Computed values

At the r²SCAN level, rhombohedral RePdF6 (R-3) shows an average volume per atom of 13.6 Å^3/atom. According to r²SCAN, rhombohedral BaAl2O7B2 (R32) has a crystallographic density Dx of 3.02 g/cm3, a formation energy ΔEcp relative to the most competing phases of 13 meV/atom and an E_coh per atom of 6.52 eV atom⁻¹. According to r²SCAN, tetragonal VGaO4 (I-4) has an average volume per atom of 19.4 Å^3/atom. At the r²SCAN level, BaPtSb (Pnma) shows a B0 of 66 GPa. At the an optimally tuned hybrid level, Mg2NiH4 (C2/c) shows a calculated energy gap of 2.51 eV. In the lab, it shows a band gap of 1.68 eV (low-temperature monoclinic, powder, resistivity and reflection). According to HSE06, tetragonal ZnMn2As2 (P-4m2) has a calculated lowest direct bandgap of 1.22 eV. At the r²SCAN level, Rb2Y2NF5 (P4/mmm) shows a G-modulus of 37 GPa and an elastic modulus of 93 GPa. At the r²SCAN level, orthorhombic NiYSi2 (Cmcm) shows a B0 of 131 GPa. According to r²SCAN, tetragonal TlMg4As3 (P4/mmm) has a crystallographic density Dx of 4.39 g/cm3, a formation energy ΔEcp relative to the most competing phases of 86 meV/atom and an E_coh per atom of 2.77 eV atom⁻¹. At the GGA-PBE level, monoclinic Mn3Zn2O8 (C2/m) shows a crystallographic density Dx of 5.15 g/cm3, a formation energy ΔEcp relative to the most competing phases of -17 meV/atom and an E_coh per atom of 4.61 eV atom⁻¹. Experiment gives Mn3Zn2O8 (ordered spinel) a density of 5.06 g/cm³ (X-ray density). At the r2SCAN+U level, Fe2VO4F2 (P42/mnm) shows a maximum atomic magnetic moment μ_max of 3.89 μ_B, a magnetization of 0.00 T and an energetic preference for ferromagnetism over the lowest-lying alternative ordering of -107 meV per magnetic atom. At the r²SCAN level, MgRuSi (Pnma) shows a B0 of 145 GPa. At the r2SCAN+rVV10 level, orthorhombic TlCl (Cmcm) shows a crystallographic density Dx of 6.78 g/cm3, a formation energy ΔEcp relative to the most competing phases of 14 meV/atom and an E_coh per atom of 3.03 eV atom⁻¹. Measurements on TlCl (Pm-3m) find a cohesive energy of 2.6 eV per atom. Measurements on TlCl (cubic, Pm-3m) find a density of 7 g/cm³ (293 K). At the r2SCAN+U level, monoclinic Ti3Fe3O10 (Cm) shows a magnetic moment per atom of 0.00 μ_B/atom. According to PBE+U linear response, NiO (Fm-3m) (transition: Néel) has a Curie-Weiss temperature from linear response of -408 K, a magnon bandwidth from linear-response theory of 127 meV and a linear-response magnon speed of 44.1 km s⁻¹. Measurements on NiO (Fm-3m) find a Curie-Weiss temperature of -1310 K and a highest magnon energy of 117 meV (roughly, at 78 K, by inelastic neutron scattering, on a crystal with four domains). At the r²SCAN level, orthorhombic CdCs2O2 (Pbcn) shows an average volume per atom of 24.0 Å^3/atom. At the r²SCAN level, triclinic IrLi4O5 (P-1) shows an average volume per atom of 8.8 Å^3/atom. At the HSE06 level, MgBe2H6 (C2/m) shows an average volume per atom of 8.3 Å^3/atom. According to GGA-PBE, tetragonal BiLu2O4I (P4/nmm) has a calculated lowest direct bandgap of 1.92 eV. According to r²SCAN, tetragonal Al6NbTi (P4/mmm) has an average volume per atom of 15.7 Å^3/atom. At the HSE06 level, orthorhombic ZnLa2O4 (Cmce) shows a calculated lowest direct bandgap of 3.28 eV. At the HSE06 level, orthorhombic SiP2H2 (Fdd2) shows a calculated energy gap of 2.36 eV. At the r2SCAN+rVV10 level, tetragonal GdSbTe (P4/nmm) shows a crystallographic density Dx of 7.95 g/cm3, a formation energy ΔEcp relative to the most competing phases of -95 meV/atom, an E_coh per atom of 4.51 eV atom⁻¹ and a density of states at the Fermi energy of 0.19 per eV per atom. According to r²SCAN, LiBaMn3N3 (P4/nmm) has an average volume per atom of 12.9 Å^3/atom. At the HSE06 level, rock salt CsBr (Fm-3m) shows a calculated lowest direct bandgap of 5.57 eV. Experiment gives CsBr (CsCl type, Pm-3m) a band gap of 7.3 eV (mostly low-temperature values). According to HSE06, tetragonal PbRbCl3 (P4/mbm) has a calculated lowest direct bandgap of 3.04 eV. At the r2SCAN+rVV10 level, FeO (Pnma) shows an E_f of -1.29 eV atom⁻¹. Measurements on FeO (Fm-3m) find a formation enthalpy of -271.9 kJ/mol, or -1.409 eV/atom (298 K). According to HSE06, orthorhombic Cu2K3O4 (Cmcm) has a maximum atomic magnetic moment μ_max of 0.68 μ_B, a magnetization of 0.00 T and an energetic preference for ferromagnetism over the lowest-lying alternative ordering of -6 meV per magnetic atom. At the r2SCAN+U fit to orders level, cubic NiNaBO3 (P2_13) (transition: Néel) shows a Curie–Weiss temperature ΘCW from exchange parameters fitted to magnetic orderings of -270 K. According to r²SCAN, tetragonal OsRu2PaB(110) (P4/mmm) has a surface formation energy of 2.68 J/m2. At the r²SCAN level, monoclinic Cu3LiSeS (P2_1) shows a crystallographic density Dx of 4.62 g/cm3, a formation energy ΔEcp relative to the most competing phases of 79 meV/atom and an E_coh per atom of 3.56 eV atom⁻¹. At the r²SCAN level, A15 Cr3Ge shows a G-modulus of 105 GPa and an elastic modulus of 214 GPa.